DFT results

formula & space group & measured & functional & energy of formation [eV/atom] \\
\hline
ZnW$_2$O$_6$ & Pmn2$_1$ & - & r2SCAN+U & -1.94 \\
chalcopyrite AgInTe$_2$ & - & formation enthalpy = -0.298 eV per atom (at 298 K, by electromotive force measurements) & r2SCAN & -0.38 \\
beta-SiB$_3$ & - & - & r2SCAN & -0.04 \\
PrAg2Al3 & P6/mmm & - & r2SCAN & -0.40 \\